Simulation summary

wurtzite ZnO (space group P63mc); HSE06 hybrid DFT; computed band gap: 2.5 eV; vs lab value: band gap 3.2 eV (300 K)
Sr₂BiSbO₆ (space group R3̄), 2 GPa; r2SCAN meta-GGA; volume: 15 Å³/atom
Ti₂FeIr₂CuGa₂ (space group P4̄m2); GGA-PBEsol; volume: 13 Å³/atom
LiTiNO (space group P-6m2); HSE06 hybrid DFT; computed smallest direct gap: 1.749 eV
GaP₃ (space group R3̄m); rSCAN; density of states within about 0.2 eV of the Fermi level: 0.117 states/eV per atom
Ti₂SiC (space group P4/mmm), under uniaxial strain of -0.5% in the [100] direction; MS1; density of states within about 0.2 eV of the Fermi level: 0.149 states/eV per atom; energy relative to the unstrained cell: 0.289 meV/atom; uniaxial stress, positive in tension: -1.255 GPa
In3AlPAs3 (space group R3m); MACE-MPA-0 (machine-learned potential) (remark: without LO-TO splitting); top optical phonon: 331 cm-1
rhombohedral silver fulminate (AgNCO), 4 GPa; PET-OMat-S+D3(BJ) (machine-learned potential); volume: 15 Å³/atom; vs lab value: AgNCO (R-3) at ambient pressure: volume 16.27 Å³/atom (diffraction)
CsTlCu₂Br₃Cl (space group P1); PET-OMAD-S (machine-learned potential); bulk modulus: 10 GPa
Sr2KTl3O4 (space group Cm); r2SCAN+D3(BJ); mean electron mass: 0.56 m_e
Na₂InGaSe₄ (space group I4̄2m); DFT-LDA; hole mass (harmonic mean over directions): 1.070 m_e; elastic constant C11: 43.58 GPa; elastic constant C12: 40.46 GPa; elastic constant C13: 27.96 GPa; elastic constant C33: 61.48 GPa
HfTiSe₂Te₂ (space group P3̄m1); r2SCAN+rVV10; volume: 26 Å³/atom
CsHSe (space group P2₁/m); rSCAN; mean electron mass: 0.37 m_e
Sr₂CoZnO₂Se₂ (space group P3m1), under uniaxial strain of -1.5% in the [112̄0] direction; LDA+U (remark: not the ground state); largest spin moment on one atom: 2.455 μB
K₂NaAuO (space group P4/mmm); GGA-PBEsol; lowest optical phonon at the zone centre (negative if imaginary): 23.98 cm⁻¹
AgNaSn₂I₆ (space group R3); r2SCAN meta-GGA; volume: 39 Å³/atom
ZnN₂F₂ (space group C2/m), 1 GPa; HSE06+D3(BJ) (remark: doubtful); volume: 14 Å³/atom
Tl4InBr3I2 (space group C2/m); HSE06 hybrid DFT (remark: doubtful: it includes the strain energy of another functional's geometry); energy of mixing from Tl5Br3I2 and In5Br3I2 in the C2/m structure: 0.471 meV/atom
VFe₄AlSn₂ (space group R3̄m); DFT-LDA (remark: doubtful: it includes the strain energy of another functional's geometry); energy of formation: -0.2 eV/atom
In₄LiI₅ (space group R3̄m); r2SCAN meta-GGA; volume: 39 Å³/atom
MoRu₂Ni (space group P6̄m2), 6 GPa; GGA-PBEsol; resistivity times mean free path, ρλ (in the basal plane): 5.313 10⁻¹⁶ Ω m²; resistivity times mean free path, ρλ (along c): 6.155 10⁻¹⁶ Ω m²
Al₇As₃Sb₄ (space group R3m); PET-MAD-S 1.6+D3(BJ) (machine-learned potential); volume: 26 Å³/atom
RbBa₂O₆At (space group R3̄); HSE06 hybrid DFT; energy of formation: -1.7 eV/atom
SnTe₂ (tin ditelluride) (space group P3̄m1); MACE-MPA-0 (machine-learned potential) (remark: doubtful: it includes the strain energy of another functional's geometry); energy of formation: -0.1 eV/atom